Simulation summary

Crystal  Space group  System  Theory  Result  experimental value
CaO<sub>2</sub>Zn  P3m1, no. 156  -  DFT-PBEsol  lattice parameter along the a axis 3.225 Å; length of lattice vector c 15.33 Å; mass per unit volume 4.958 g/cm^3; average nearest-neighbor distance 2.238 Å; minimum first-shell distance around O 2.196 Å; first-shell O bond distance (max.) 2.340 Å  -
AgCuIn<sub>5</sub>Sn  P4mm, no. 99  P = 1 GPa  DFT (r2SCAN)  lattice parameter along the a axis 3.172 Å; length of lattice vector c 17.75 Å; mass per unit volume 8.033 g/cm^3; average nearest-neighbor distance 2.980 Å; minimum first-shell distance around Cu 2.813 Å; first-shell Cu bond distance (max.) 2.814 Å  -
Ir2Si  P63/mmc  at 20 GPa  DFT (r2SCAN)  lattice parameter along the a axis 4.097 Å; length of lattice vector c 5.323 Å; mass per unit volume 17.70 g/cm^3; average nearest-neighbor distance 2.464 Å  Ir2Si (Pnma) at ambient pressure: density = 17.066 g/cm³ (X-ray)
Ge<sub>2</sub>SiSn  R3m, no. 160  uniaxial strain ε = +1.6% along [0001]  DFT-PBE  lattice parameter along the a axis 4.161 Å; length of lattice vector c 20.86 Å; mass per unit volume 4.651 g/cm^3; average nearest-neighbor distance 2.502 Å; minimum first-shell distance around Ge 2.434 Å; first-shell Ge bond distance (max.) 2.716 Å  -
γ-TiCu  P4/nmm  +1.5% biaxial strain in the (001) plane  DFT-PBEsol  lattice parameter along the a axis 3.128 Å; length of lattice vector c 5.749 Å; mass per unit volume 6.578 g/cm^3; average nearest-neighbor distance 2.586 Å; minimum first-shell distance around Ti 2.618 Å; strain along the (001) plane normal -1.609 %  unstrained TiCu (amorphous): density = 6.25 g/cm³; unstrained TiCu (γ, B11, P4/nmm): a = 3.12, c = 5.9 Å
KO<sub>3</sub>P  R3m, no. 160  P = 2 GPa  DFT-PBEsol  lattice parameter along the a axis 5.677 Å; length of lattice vector c 8.127 Å; mass per unit volume 2.593 g/cm^3; average nearest-neighbor distance 1.722 Å; mean distance between the phosphorus site and the 6 closest atoms 2.335 Å  KO3P (phase not stated) at ambient pressure: density = 2.39 g/cm³
GeIrPtSi  Pm, no. 6  ε<sub>biax</sub> = +0.5% in the (010) plane  DFT-PBE  lattice parameter along the a axis 5.597 Å; b-axis length 3.619 Å; length of lattice vector c 6.204 Å; mass per unit volume 12.90 g/cm^3; average nearest-neighbor distance 2.456 Å; minimum first-shell distance around Ge 2.476 Å  -
Co<sub>3</sub>Ta  R-3m, no. 166  ε<sub>biax</sub> = -1.2% in the (0001) plane  DFT-PBEsol  lattice parameter along the a axis 5.028 Å; length of lattice vector c 18.64 Å; mass per unit volume 13.10 g/cm^3; average nearest-neighbor distance 2.442 Å; minimum first-shell distance around Ta 2.514 Å; first-shell Ta bond distance (max.) 2.583 Å  unstrained Co3Ta (α, Cu3Au type, Pm-3m): density = 12.25 g/cm³ (X-ray density, metastable phase, X-ray diffraction); unstrained Co3Ta (R-3m): a = 5.186, c = 18.87 Å (diffraction)
LiNbO<sub>2</sub>  P6<sub>3</sub>/mmc, no. 194  ε<sub>biax</sub> = +3% in the (0001) plane  DFT-PBEsol  lattice parameter along the a axis 2.978 Å; length of lattice vector c 10.29 Å; mass per unit volume 5.541 g/cm^3; average nearest-neighbor distance 2.145 Å; minimum first-shell distance around Li 2.144 Å; first-shell Li bond distance (max.) 2.144 Å  unstrained LiNbO2 (hexagonal, P63/mmc): a = 2.906, c = 10.447 Å (X-ray powder diffraction)
hexagonal RbMgF3  P63/mmc  +1.2% biaxial strain in the (0001) plane  DFT-PBEsol  lattice parameter along the a axis 5.899 Å; length of lattice vector c 14.14 Å; mass per unit volume 3.899 g/cm^3; average nearest-neighbor distance 2.186 Å; minimum first-shell distance around Rb 2.870 Å; first-shell Rb bond distance (max.) 3.048 Å  unstrained RbMgF3 (6-layer polytype, P63/mmc): a = 5.837, c = 14.209 Å (single crystal, 301 K, single-crystal X-ray diffraction)
HfO<sub>2</sub>  C2/m, no. 12  -  DFT (r2SCAN)  lattice parameter along the a axis 13.07 Å; b-axis length 3.950 Å; length of lattice vector c 6.961 Å; mass per unit volume 8.138 g/cm^3; average nearest-neighbor distance 1.984 Å; conventional unit-cell parameter β 107.1 deg  HfO2 (phase not stated): density = 10.108 g/cm³ (X-ray diffraction)
HfSe<sub>4</sub>V  P2/m, no. 10  -  PBE+D3(BJ)  lattice parameter along the a axis 5.927 Å; b-axis length 3.533 Å; length of lattice vector c 6.140 Å; mass per unit volume 7.044 g/cm^3; average nearest-neighbor distance 2.549 Å; conventional unit-cell parameter β 90.10 deg  -
Y6ScInN8  C2/m  +2.25% uniaxial strain along [001]  DFT-PBE  lattice parameter along the a axis 22.23 Å; b-axis length 3.407 Å; length of lattice vector c 6.080 Å; mass per unit volume 5.840 g/cm^3; average nearest-neighbor distance 2.393 Å; minimum first-shell distance around Y 2.383 Å  -
Fe<sub>5</sub>Ni<sub>5</sub>Y<sub>2</sub>  Amm2, no. 38  ε<sub>biax</sub> = +1% in the (001) plane  DFT-PBE  lattice parameter along the a axis 8.110 Å; b-axis length 4.902 Å; length of lattice vector c 8.654 Å; mass per unit volume 7.244 g/cm^3; average nearest-neighbor distance 2.516 Å; minimum first-shell distance around Y 2.804 Å  -
hexagonal La<sub>2</sub>O<sub>3</sub>  -  uniaxial strain ε = +2% along [0001]  DFT-PBE  lattice parameter along the a axis 3.919 Å; length of lattice vector c 6.306 Å; mass per unit volume 6.451 g/cm^3; average nearest-neighbor distance 2.440 Å; minimum first-shell distance around O 2.362 Å; first-shell O bond distance (max.) 2.752 Å  unstrained La2O3 (P-3m1): density = 6.51 g/cm³ (theoretical full density); unstrained La2O3 (hP5, P-3m1): a = 3.94 Å
GeMg<sub>2</sub>N<sub>4</sub>Si  Pc, no. 7  uniaxial strain ε = -1.5% along [010]  DFT-PBE  lattice parameter along the a axis 5.133 Å; b-axis length 5.347 Å; length of lattice vector c 8.364 Å; mass per unit volume 3.756 g/cm^3; average nearest-neighbor distance 1.851 Å; minimum first-shell distance around Mg 2.074 Å  -
AuAg7InSn  Pm  -  DFT-PBEsol  lattice parameter along the a axis 5.077 Å; b-axis length 3.076 Å; length of lattice vector c 11.72 Å; mass per unit volume 10.84 g/cm^3; average nearest-neighbor distance 2.853 Å; conventional unit-cell parameter β 97.05 deg  -
In2PAs  Pm  +0.5% biaxial strain in the (001) plane  DFT-PBEsol  lattice parameter along the a axis 7.364 Å; b-axis length 4.252 Å; length of lattice vector c 10.34 Å; mass per unit volume 5.164 g/cm^3; average nearest-neighbor distance 2.579 Å; minimum first-shell distance around In 2.550 Å  -
In<sub>2</sub>PSb  R3m, no. 160  ε<sub>biax</sub> = -1% in the (0001) plane  DFT-PBE  lattice parameter along the a axis 4.405 Å; length of lattice vector c 22.04 Å; mass per unit volume 5.144 g/cm^3; average nearest-neighbor distance 2.649 Å; minimum first-shell distance around Sb 2.783 Å; first-shell Sb bond distance (max.) 2.864 Å  -
In6P5As  C222  -0.8% biaxial strain in the (001) plane  DFT-PBE  lattice parameter along the a axis 5.948 Å; b-axis length 17.84 Å; length of lattice vector c 6.047 Å; mass per unit volume 4.755 g/cm^3; average nearest-neighbor distance 2.582 Å; minimum first-shell distance around In 2.576 Å  -
Ge<sub>3</sub>Ru<sub>4</sub>Sn  R3, no. 146  -  DFT-PBEsol  lattice parameter along the a axis 6.875 Å; length of lattice vector c 8.684 Å; mass per unit volume 10.38 g/cm^3; average nearest-neighbor distance 2.493 Å; minimum first-shell distance around Ge 2.477 Å; first-shell Ge bond distance (max.) 3.113 Å  -
Ge<sub>3</sub>Ni<sub>2</sub>Pt<sub>2</sub>Si  Pm, no. 6  ε<sub>biax</sub> = -1.5% in the (001) plane  DFT-PBEsol  lattice parameter along the a axis 5.365 Å; b-axis length 3.498 Å; length of lattice vector c 6.046 Å; mass per unit volume 11.03 g/cm^3; average nearest-neighbor distance 2.357 Å; minimum first-shell distance around Ge 2.305 Å  -
Ba<sub>2</sub>O<sub>6</sub>TiZr  P4/mmm, no. 123  uniaxial strain ε = -0.75% along [110]  DFT-PBEsol  lattice parameter along the a axis 4.089 Å; length of lattice vector c 8.143 Å; mass per unit volume 6.219 g/cm^3; average nearest-neighbor distance 2.169 Å; minimum first-shell distance around Ba 2.826 Å; first-shell Ba bond distance (max.) 2.946 Å  -
Sb<sub>3</sub>SmV  Pbcm, no. 57  -  DFT-PBE  lattice parameter along the a axis 13.06 Å; b-axis length 6.279 Å; length of lattice vector c 6.035 Å  -